Computed values

rock-salt CaS in Fm-3m (at 2 GPa) was studied in PBE, where its elastic constant C$_{44}$ equals 33.94 GPa, its Hill-averaged Poisson ratio equals 0.233, its polycrystalline P-wave velocity equals 6.766 km/s, its polycrystalline transverse sound velocity equals 3.992 km/s and its Debye temperature from elastic constants equals 466.3 K.

Within PBE, fluorite-type nickel disilicide (under 2 GPa) is found to have a density of states within about 0.2 eV of the Fermi energy of 0.296 states/eV per atom and an average v$_{F}$ of 6.756 10⁵ m/s.

β-cobalt aluminide (uniaxially strained by -1% along [001]) was studied in EAM (force field), where its E$_{strained}$ − E$_{unstrained}$ equals 0.673 meV per atom and its longitudinal stress in uniaxial tension (+) or compression (−) equals -1.978 GPa.

Mg2Si in Fm-3m was studied in HSE06, where its computed lowest direct band-gap energy E$_{dir}$ equals 2.581 eV. Experimentally, it has a smallest direct gap of 2.17 eV.

Within PBE, TaSiGe$_{2}$ in R$\bar{3}$m (remark: doubtful: it includes the strain energy of another functional's geometry) is found to have an enthalpy of formation of 0.29 eV/atom.

Within PBEsol, silver indium telluride chalcopyrite is found to have a volume per atom of 33.0 Å^3/atom. When it is measured, the volume is 33.02 Å³/atom (diffraction).

PtRu$_{3}$ in Pmmm (in the unit cell of PtCu$_{3}$) was studied in WC, where its computed band gap equals 0.00 eV.

Within PET-OMAD-S (machine-learned potential), ZrTi$_{3}$O$_{8}$ in C222 is found to have a B$_{0}$ of 184 GPa.

Within PBEsol, B2 MgAg ((110) in-plane biaxial strain of +1.6%) is found to have an electron-phonon resistivity at 300 K of 4.1 μΩ-cm. Experimentally, unstrained MgAg (Pm-3m) has a resistivity of 4.873 μΩ cm.

Within GFN1-xTB (tight binding), cooperite (platinum(II) sulfide) (uniaxially strained by -1.5% along [001]) (remark: doubtful: it relaxed to a cell whose proportions differ from the given one's by over 8%) is found to have an E$_{strained}$ − E$_{unstrained}$ of 1.036 meV per atom and a longitudinal stress in uniaxial tension (+) or compression (−) of -1.245 GPa.

Within PBE+D3, Li2O in Fm-3m (+2.4% biaxial strain in the (111) plane) is found to have an E$_{strained}$ − E$_{unstrained}$ of 4.936 meV per atom and a half-trace of the in-plane stress tensor (compression negative) of 4.243 GPa.

Within PBE, Si$_{2}$As$_{2}$O in Cmc2$_{1}$ is found to have a conduction-band effective mass of 0.43 mₑ.

Ti2InC in P63/mmc (at 7.5 GPa) was studied in PET-OMAD-S (machine-learned potential), where its volume per atom equals 13.9 Å^3/atom.

B2 VRu in Pm-3m was studied in PBEsol (remark: doubtful), where its density of states within about 0.4 eV of the Fermi energy equals 1.388 states/eV per atom.

AlB2-type scandium diboride was studied in SCAN, where its enthalpy of formation equals -0.88 eV/atom. Measurements on it find a formation enthalpy of -307 kJ/mol (298 K, solute-solvent drop calorimetry).

Pb$_{2}$HgTe$_{3}$ in P$\bar{3}$m1 was studied in WC, where its computed band gap equals 0.00 eV.